DFT results

Measurements on Ga2Al3N5 (alloy, P63mc) find a band gap of 5.0 eV (film, 10 K, band-edge photoluminescence peak). Calculations on In at the Al position (In_Al) (site 1 of 2) in gallium aluminum nitride Ga2Al3N5 (space group I4/mmm, tetragonal) (site fraction 1/15) with hybrid DFT (HSE06) yield a calculated maximum gap around the Fermi energy of 3.177 eV and a calculated E_gap (HOMO-LUMO) of 3.177 eV.

With DFT (PBEsol), we obtain for Pt at the Ni position (Pt_Ni) (site 2 of 3) in intermetallic Fe2Pd3Ni3 (space group Pmmm, orthorhombic) (site fraction 1/12) a DOS within ~0.4 eV of E_F of 0.932 states/eV per atom, a spin polarisation near the Fermi level of -60.24 %, a net spin magnetization integrated over the cell of 36.89 μB and a maximum site-projected spin moment of 3.143 μB.